O12 Se1 Te3 in P4/m, at 2.5 GPa
functional: MACE-MPA-0 (machine-learned potential)
volume per atom: 12.7 Å³/atom

SnS2, sheet
functional: DFT (LDA)
valence band maximum below the vacuum level: 6.88 eV

Ga1 In1 N2 in P-4m2, -1% biaxial strain in the (001) plane
functional: SevenNet-0 (machine-learned potential)
frequency of the lowest Γ-point optical mode (negative values denote imaginary frequencies): 140.0 1/cm

Hf1 O6 Zr2 in I4/mmm, at 3 GPa
functional: HSE06@PBE
theoretical band gap: 5.44 eV

Cs2 F6 Li1 Mn1 in Fm-3m
functional: r2SCAN+rVV10
density of states within about 0.2 eV of the Fermi energy: 0.481 states/eV per atom
spin polarisation in the vicinity of the Fermi level: 100 %
maximum local spin moment: 3.760 μB

Li2SrTa2O7 in I4/mmm
functional: DFT-PBE
unit-cell parameter a: 3.968 angstrom
lattice parameter c: 18.48 angstrom
crystallographic density D_x: 6.570 g/cc
mean NN distance: 2.045 angstrom
measured: a = 3.95, c = 18.2 Å (diffraction)

PbCdO2 in P4/nmm
functional: WC
electron band mass: 0.49 m_e

Ge3 Si1 in P6_3mc
functional: DFT-PBEsol
remark: without LO-TO splitting
highest phonon wavenumber at q = 0 (without LO–TO splitting): 398 1/cm